Simulation summary

Task: estimate the HSE06@PBE result for Cd3SSe2 (Cc).
Answer: calculated band gap 1.43 eV

Q: What does HSE06 hybrid DFT give for sodium titanium tungsten oxide (Na2TiWO6) (R3)?
A: The calculated band gap is 3.45 eV.

Task: estimate the PBE+D3(BJ) result for SnSiS2Se2 (P2/m).
Answer: calculated band gap 0.47 eV

Task: estimate the r2SCAN+rVV10 result for AsTaF8 (Cmmm).
Answer: calculated band gap 2.96 eV

Task: estimate the DFT (PBE) result for MoBaP2O8 (P-3m1).
Answer: calculated band gap 0.00 eV

Q: What does WC give for VTeF2 (P4/mmm) (remark: not the ground state)?
A: The calculated band gap is 0.00 eV.

Q: What does DFT (PBEsol) give for ordered Cd0.5Hg0.5Se (P3m1) (biaxially strained by +1% in the (0001) plane)?
A: The calculated band gap is 0.00 eV.

Task: estimate the DFT (PBEsol) result for calcite-type nitrate of soda.
Answer: calculated band gap 3.00 eV

Task: estimate the HSE06@PBE result for Ga2In2P3As (Pm).
Answer: calculated band gap 1.36 eV

Task: estimate the r2SCAN meta-GGA result for ilmenite-type MgGeO3 (R-3) (at 2.5 GPa).
Answer: calculated band gap 4.92 eV
When MgGeO3 (Pbca) at ambient pressure is measured, the optical gap is 5.68 eV (polycrystal, 295 K, diffuse reflectance).

Q: What does DFT (PBEsol) give for NbTa2AsO10 (Amm2) (biaxially strained by +3% in the (001) plane)?
A: The calculated band gap is 2.37 eV.

Q: What does DFT (PBEsol) give for MgZn2O3 (Imm2) (+2% biaxial strain in the (001) plane)?
A: The calculated band gap is 1.35 eV.
In the lab, MgZn2O3 (alloy, P63mc) shows a band gap of 3.99 eV (film, optical transmission).